Calculated properties

DFT-PBE gives B1 RbCl (2 GPa) (remark: doubtful) an orientation-averaged linear thermal expansion coefficient α_L(300 K) of 23.28 ppm/°C and a macroscopic Grüneisen parameter at 300 K of 1.381. Experiment gives RbCl (Fm-3m) at ambient pressure a linear thermal expansion coefficient of 36 10⁻⁶/K (293 K). Experiment gives RbCl (rock salt, Fm-3m) at ambient pressure a Grüneisen parameter of 1.609 (295 K).
DFT-r2SCAN gives famatinite Cu3SbS4 (I-42m) (at 12 GPa) a volume per atom of 17.2 Å3/atom. Experiment gives Cu3SbS4 (I-42m) at ambient pressure a volume of 19.49 Å³/atom (diffraction).